Calculated properties

1. Ti2Cu3 (100) surface (P4/nmm): r2SCAN surface energy 2.25 J/m²
2. IrZn15Sn16Sb32 (P-4): HSEsol volume 30.8 Å³ per atom
3. KLiSi2O5 (P21): r2SCAN volume 13.1 Å³ per atom [experimental value: volume = 12.99 Å³/atom (150 K, diffraction)]
4. Be16Si16As16P15N (P1): r²SCANh energy of formation -0.38 eV per atom
5. Ca2Ir3O8 (R-3m): r2SCAN elongation of the equilibrium shape 1, flatness of the equilibrium shape 1.51, mean surface energy of the equilibrium shape 1.204 J/m², formation energy of a 5 nm particle -1.498 eV per atom, sphericity of the equilibrium shape 0.92
6. La9Ni5O19 (Fmm2), interstitial Si: r²SCAN+U change of the cell's net moment with one Si atom added 2 μB
7. AgTa3O8 (Ibam): DD-r²SCANH with spin-orbit coupling excess of the least direct gap over the band gap by DD-r2SCANH 0.00 eV
8. rhombohedral tetraaluminium tricarbide: HSE06 calculated band gap 2.15 eV [experimental value: band gap = 2.0 eV (approximate value)]